Within DFT-LDA, GaIn<sub>2</sub>Sb<sub>3</sub> [#156] (+3% (0001) biaxial strain) is found to have a calculated bandgap of 0.00 eV.

1T-SnSe<sub>2</sub> was studied in hybrid DFT (HSE06), where its calculated bandgap equals 0.86 eV. As measured, it has a band gap of 1.05 eV (approximate value).

Within PBE+D3(BJ), Cs2SnI6 [Fm-3m] (-1% uniaxial strain along [001]) is found to have a calculated bandgap of 0.00 eV.

tetragonal SiS<sub>2</sub> was studied in GW (G0W0 from PBE), where its calculated bandgap equals 4.14 eV.

Within DFT (PBEsol), TiSi [#65] (uniaxial strain ∥ [100]: -2%) is found to have a calculated bandgap of 0.00 eV. Measurements on unstrained TiSi (Pnma) find a band gap of 0 eV (metallic, no gap).

Within GFN1-xTB (tight binding), Si2GeN4 [P21/m] (-2% uniaxial strain along [010]) is found to have a calculated bandgap of 3.66 eV.

YRbOSe [#25] (lattice parameters set to RbYOS values) was studied in HSE06@PBE, where its calculated bandgap equals 1.80 eV.

Within rev-vdW-DF2, ordered Sc<sub>0.375</sub>In<sub>0.125</sub>Al<sub>0.5</sub>N [#166] (lattice parameters set to Sc<sub>3</sub>GaAl<sub>4</sub>N<sub>8</sub> values) is found to have a calculated bandgap of 1.38 eV.

Within PBE0@PBE, NbKO<sub>3</sub> [#38] is found to have a calculated bandgap of 4.71 eV.

ordered SnS<sub>0.5</sub>Se<sub>0.5</sub> [#166] (-1% (10-10) biaxial strain) was studied in DFT (PBE), where its calculated bandgap equals 0.00 eV.

K2NiF4-type ZrSr<sub>2</sub>O<sub>4</sub> (uniaxial strain ∥ [110]: -0.5%) was studied in DFT (r2SCAN), where its calculated bandgap equals 3.76 eV.

GaInO<sub>3</sub> [#148] (-2.4% strain along the [1-100] axis, no transverse cell relaxation) was studied in DFT (PBE), where its calculated bandgap equals 1.71 eV. Experimentally, unstrained GaInO3 (β-Ga2O3 type, C2/m) has a band gap of 3.3 eV (approximate).

Ni<sub>5</sub>Lu [#191] (+2.4% (11-20) biaxial strain, out-of-plane dimension fixed) was studied in DFT (PBEsol), where its calculated bandgap equals 0.00 eV.

NbW3S3Se5 [Cm] (-1% uniaxial strain along [001]) was studied in GFN1-xTB (tight binding), where its calculated bandgap equals 0.00 eV.

rhombohedral AlBiO<sub>3</sub> was studied in HSE06@PBE, where its calculated bandgap equals 3.99 eV.

Within DFT-LDA, zircon-type ScPO4 [I41/amd] (+1% biaxial strain in the (001) plane) is found to have a calculated bandgap of 4.55 eV. Experimentally, unstrained ScPO4 (I41/amd) has an optical gap of 7.0 eV (single crystal, excitonic).

SrBaTi2O6 [P4/mmm] (-2% biaxial strain in the (001) plane) was studied in RPBE, where its calculated bandgap equals 1.82 eV. In experiments on Ba0.5Sr0.5TiO3 (alloy, Pm-3m), the optical gap is 3.96 eV (film).

Within DFT (PBEsol), Nb<sub>5</sub>ZrCN<sub>5</sub> [#99] (uniaxial strain ∥ [001]: -1.6%) is found to have a calculated bandgap of 0.00 eV.

GaTlSSe [#160] was studied in HSE06@PBE (remark: doubtful: the step to a band edge, which was taken from another method's bands, may not hold here), where its calculated bandgap equals 0.00 eV.

bismoclite (BiOCl) (uniaxial strain ∥ [110]: +1.5%) was studied in HSE06@PBE, where its calculated bandgap equals 3.60 eV. In the lab, unstrained BiOCl (P4/nmm) shows a band gap of 3.4 eV.

Within DFT (PBE), Cd<sub>2</sub>Pt<sub>2</sub>VCr [#160] (remark: not the ground state) is found to have a calculated bandgap of 0.00 eV.

Within revPBE, Al<sub>5</sub>Co<sub>2</sub>Ru<sub>3</sub> [#10] (uniaxial strain ∥ [100]: +1.5%) is found to have a calculated bandgap of 0.00 eV.

Within TPSS, ordered MgSn<sub>0.5</sub>Si<sub>0.5</sub>N<sub>2</sub> [#82] (+2% (001) biaxial strain) is found to have a calculated bandgap of 2.06 eV.

shandite-type Tl<sub>2</sub>Ni<sub>3</sub>S<sub>2</sub> (-1.5% (10-10) biaxial strain) was studied in DFT (PBEsol), where its calculated bandgap equals 0.00 eV.